Calculated properties

Within HISS, Na4Fr4Te3Se (space group I4mm) (+1% uniaxial strain along [110]) is found to have a calculated smallest direct gap of 2.801 eV, an energy difference ΔE with respect to the unstrained lattice of 0.275 meV per atom and a uniaxial stress (tension positive) of 0.227 GPa.
Within DFT (LDA), tetragonal SiS2 (-1.6% biaxial strain in the (001) plane) is found to have a calculated smallest direct gap of 2.413 eV.
Within rVV10, BiGaCl6 (space group P312) is found to have a calculated smallest direct gap of 3.156 eV.
Within HSE06+D3(BJ), InBiSe3 (space group R3m) is found to have a calculated smallest direct gap of 1.138 eV.
GaInCu2Te4 (space group I-4) (+2.25% biaxial strain in the (110) plane, other dimensions held) was studied in PBEsol+U, where its calculated smallest direct gap equals 0.232 eV. When GaInCu2Te4 (alloy, I-42d) is measured, the band gap is 1.27 eV (film, optical absorption).
Within hybrid DFT (HSE06), MgRbSbI6 (space group P312) is found to have a calculated smallest direct gap of 3.209 eV.
ordered MgAs0.5P3.5 (space group P1) (-2% biaxial strain in the (001) plane) was studied in PBEsol0+SOC, where its calculated smallest direct gap equals 1.691 eV, its energy difference ΔE with respect to the unstrained lattice equals 6.171 meV per atom and its half-trace of the in-plane stress tensor (compression negative) equals -2.587 GPa.
RhAgZnH6 (space group F-43m) was studied in sX-LDA, where its calculated smallest direct gap equals 3.232 eV.
ordered Mg0.25Zn0.75Te (space group P3m1) was studied in hybrid DFT (HSE06), where its calculated smallest direct gap equals 2.229 eV. In the lab, Mg0.25Zn0.75Te (alloy, F-43m) shows a band gap of 2.4 eV (UV-vis-NIR transmittance).
AlCdAsSe (space group R3m) was studied in SCAN, where its calculated smallest direct gap equals 1.522 eV.
TiLi2F6 (space group P-31m) (+3.38% shear strain between [0001] and [1-100]) was studied in DD-r²SCANH, where its calculated smallest direct gap equals 10.00 eV.
Li3Sb (space group Fm-3m) (+2% biaxial strain in the (001) plane) was studied in DFT (r2SCAN), where its calculated smallest direct gap equals 3.012 eV. Measurements on Li3Sb (Fm-3m) find a smallest direct gap of 3.1 eV (film, optical).
ilmenite-type SnCdO3 was studied in hybrid DFT (HSE06), where its calculated smallest direct gap equals 2.880 eV. When it is measured, the band gap is 3.07 eV (ilmenite).
Within TPSSh, SrGaAs (space group P3m1) (on the lattice of SrGaSb) is found to have a calculated smallest direct gap of 1.187 eV.
RuOsSb4 (space group P2/m) was studied in evGW@r²SCAN, where its calculated smallest direct gap equals 1.130 eV.
Within r²SCAN+SOC, ordered GaAs0.75Sb0.25 (space group P-4m2) is found to have a calculated smallest direct gap of 0.381 eV. Experiment gives GaAs0.75Sb0.25 (alloy, F-43m) a band gap of 1.08 eV (film, 300 K, photoemission).
WSrBa2O6 (space group Fm-3m) was studied in DFT (r2SCAN), where its calculated smallest direct gap equals 3.307 eV.
ScKRbF5 (space group Pmmm) was studied in hybrid DFT (HSE06), where its calculated smallest direct gap equals 8.473 eV.
NbMg4PN6 (space group Cm) (on the lattice of Mg4AsPN6) was studied in RS-DDH, where its calculated smallest direct gap equals 4.068 eV.
Within PBE0, ordered In0.25Ga0.75P (space group Pm) (at 3 GPa) is found to have a calculated smallest direct gap of 2.623 eV.
Within SCAN0, MgSe2 (space group Pnnm) is found to have a calculated smallest direct gap of 3.176 eV.
Within DFT (r2SCAN), ordered Si0.125Ge0.875 (space group P-4m2) (at 8 GPa) is found to have a calculated smallest direct gap of 0.693 eV.
Within QSGW, Li4Cs2PSb (space group Pmm2) is found to have a calculated smallest direct gap of 1.984 eV.
Within HSE06+D3(BJ), Sb2Se2Te (space group R-3m) is found to have a calculated smallest direct gap of 0.539 eV.